Calculations on ZnMn₆GeC₂ (space group P4/mmm) (applied [100]–[001] shear of +6.75%) with GGA-PBEsol yield a calculated band-gap energy of 0.0 eV.
Calculations on Ga3As2Bi (space group I-4m2) (on the lattice of Ga3As2Sb) with PET-OMAD-S+D3(BJ) (machine-learned potential) yield an elastic stiffness coefficient c44 of 37.27 GPa, a Poisson's ratio (Voigt–Reuss–Hill average) of 0.327, a longitudinal acoustic velocity (polycrystalline average) of 4.005 km s⁻¹, a shear sound speed (polycrystalline) of 2.031 km s⁻¹ and a Debye temperature from elastic constants of 235.7 K.
With GGA-PBE, we obtain for NiCdAg₃Se₄ (space group P4̄3m) (ferromagnetic (001) sheets with alternating magnetization) a net spin moment of 0.0 μB per atom.
Calculations on Sb2S3 (space group R-3m) (-0.75% biaxial strain in the (0001) plane) with PBEsol+D3(BJ) yield a calculated band-gap energy of 0.2 eV. In the lab, unstrained Sb2S3 (Pnma) shows a band gap of 1.62 eV.
With PW91, we obtain for a sheet of CdCaCl4 an E_vac − E_VBM of 8.1 eV.
With GGA-PBE, we obtain for cubic TiSrO₃ (space group Pm3̄m) a calculated min. direct gap of 2.233 eV. Experimentally, TiSrO3 (Pm-3m) has a smallest direct gap of 3.77 eV (cubic perovskite, single crystal, 300 K, spectroscopic ellipsometry).
Calculations on a 2D form of AlN (uniaxial ε = -1.6% along the shortest lattice translation) with GGA-PBEsol yield an E_vac − E_VBM of 5.4 eV.
Calculations on AlRuCe₂O₆ (space group P4/mmm) (pressurized to 5 GPa) with GGA-PBEsol yield a near-Fermi-level density of states (DOS, window half-width ≈ 0.2 eV) of 1.300 states/eV per atom, a DOS spin polarization near E_F of 81.77 % and a maximum spin magnetic moment on a single atom of 0.787 Bohr magnetons.
Calculations on wurtzite SiC (from an initial WZ structure) with MACE-MPA-0 (machine-learned potential) yield an energy relative to the P3m1 phase of 6.62 meV per atom.
With LDA, we obtain for TaK₂SbO₆ (space group P4/mmm) (remark: doubtful: the gap is so narrow that the bands may be inverted) an average electron effective mass of 0.21 m_0.
Calculations on CoScO₃ (space group P4mm) (pressurized to 3 GPa) with TPSS yield a calculated band-gap energy of 0.0 eV.
With GGA-PBEsol, we obtain for CdMg4S3Se2 (space group R3m) an average electron effective mass of 0.21 m_0.
With GGA-PBEsol, we obtain for FeMnSb (space group P6̄2m) a near-Fermi-level density of states (DOS, window half-width ≈ 0.2 eV) of 0.657 states/eV per atom, a DOS spin polarization near E_F of -42.97 % and a maximum spin magnetic moment on a single atom of 3.057 Bohr magnetons.
Calculations on a 2D form of TiZrS₂Se₂ (uniaxial ε = +0.5% along the shortest lattice translation) with GGA-PBE (remark: doubtful: so small a gap may close between the k-points) yield a calculated band-gap energy of 0.1 eV.
With PET-OMAD-S (machine-learned potential), we obtain for Ge3C (space group P3m1) a ΔE_f of 1.0 eV per atom.
With GGA-PBEsol, we obtain for NiPdSi (space group F4̄3m) a lowest Γ-point phonon frequency excluding acoustic modes (imaginary reported as negative) of 217.1 cm^-1.